First-principles data

- Hf2RuC [P63/mmc]: r2SCAN bulk resistivity at room temperature 32.8 μΩ cm
- Cu3Au-type Pt3Zn: r2SCAN bulk resistivity at room temperature 15.0 μΩ cm
- Ta2RuCu [I4/mmm, No. 139]: PBEsol bulk resistivity at room temperature 27.5 μΩ cm
- Nb2MoCN2 [P-6m2, No. 187]: PBEsol bulk resistivity at room temperature 31.1 μΩ cm
- D022-TiGa3: PBEsol bulk resistivity at room temperature 11.7 μΩ cm
- TiTaC2 [P4/mmm]: r2SCAN bulk resistivity at room temperature 15.3 μΩ cm
- PtAl [R-3m, No. 166]: PBEsol bulk resistivity at room temperature 5.1 μΩ cm; vs observed: PtAl (cubic chiral B20 (FeSi type), P213): resistivity 51 μΩ cm (single crystal, 300 K, electrical transport)
- aluminum (Al), +0.5% biaxial strain in the (110) plane: PBEsol (remark: doubtful: the k-mesh, or the interpolation on it, may be too coarse) bulk resistivity at room temperature 2.4 μΩ cm; vs observed: unstrained Al (Fm-3m): resistivity 2.8 μΩ cm (293 K)
- hexagonal close-packed zinc: r2SCAN bulk resistivity at room temperature 5.3 μΩ cm; vs observed: resistivity 5.9 μΩ cm (cph)
- L11 PtCu, +4.5% uniaxial strain along [0001]: r2SCAN bulk resistivity at room temperature 3.7 μΩ cm
- B2 CuPd: r2SCAN bulk resistivity at room temperature 3.7 μΩ cm; vs observed: resistivity 5.48 μΩ cm (polycrystal, 295 K, resistometry)
- cubic titanium carbide, +2.4% biaxial strain in the (001) plane: PBEsol bulk resistivity at room temperature 14.8 μΩ cm; vs observed: unstrained TiC (Fm-3m): resistivity 50 μΩ cm (293 K, density 4.5 g/cm3)
- AlB2-type lutetium diboride: PBEsol bulk resistivity at room temperature 9.5 μΩ cm
- TiRhAl2 [P3m1, No. 156], on the lattice of TiAgAl2: PBEsol (remark: doubtful) bulk resistivity at room temperature 112.9 μΩ cm
- rock-salt LaTe [Fm-3m]: PBEsol bulk resistivity at room temperature 24.0 μΩ cm; vs observed: resistivity 50 μΩ cm (NaCl type)
- B2 ScAg [Pm-3m, No. 221], at 10 GPa: r2SCAN (remark: doubtful) bulk resistivity at room temperature 17.3 μΩ cm
- bcc lithium: r2SCAN bulk resistivity at room temperature 9.9 μΩ cm; vs observed: resistivity 8.55 μΩ cm (DC)
- diyttrium carbide (Y2C) [R-3m, No. 166]: r2SCAN bulk resistivity at room temperature 59.7 μΩ cm; vs observed: resistivity 217 μΩ cm (polycrystal, 300 K)
- LaRuSi [P4/nmm]: PBEsol bulk resistivity at room temperature 44.1 μΩ cm
- NiAs-type PtSn [P63/mmc]: r2SCAN bulk resistivity at room temperature 7.6 μΩ cm
- Zr2Ag [I4/mmm, No. 139]: PBEsol bulk resistivity at room temperature 26.5 μΩ cm
- B2 YAu: PBEsol (remark: doubtful) bulk resistivity at room temperature 29.1 μΩ cm
- molybdenum phosphide (MoP) [P-6m2, No. 187]: PBEsol bulk resistivity at room temperature 10.2 μΩ cm
- HfTaNb2C4 [P4/mmm, No. 123]: PBEsol bulk resistivity at room temperature 18.4 μΩ cm
- Ti2AlC MAX phase [P6_3/mmc, No. 194], at 15 GPa: PBEsol bulk resistivity at room temperature 9.2 μΩ cm; vs observed: Ti2AlC (P63/mmc) at ambient pressure: resistivity 40 μΩ cm (ceramic)
- hcp magnesium [P6_3/mmc, No. 194], +1.5% biaxial strain in the (0001) plane: PBEsol bulk resistivity at room temperature 4.1 μΩ cm; vs observed: unstrained Mg (HCP, P63/mmc): resistivity 4.5 μΩ cm (298 K)
- NbTaN2 [P-3m1, No. 164], on the lattice of HfTaN2: PBEsol bulk resistivity at room temperature 31.6 μΩ cm
- MoWSi4 [Cmmm, No. 65]: PBEsol bulk resistivity at room temperature 12.8 μΩ cm
- cubic Laves phase SrPt2: r2SCAN bulk resistivity at room temperature 26.8 μΩ cm
- V [Im-3m]: r2SCAN (remark: doubtful) bulk resistivity at room temperature 33.1 μΩ cm; vs observed: resistivity 19 μΩ cm (bcc, 293 K)
- strontium digallide (SrGa2) [P6/mmm, No. 191]: PBEsol bulk resistivity at room temperature 30.5 μΩ cm
- rutile iridium oxide: r2SCAN bulk resistivity at room temperature 8.6 μΩ cm; vs observed: resistivity 35 μΩ cm (rutile, bulk)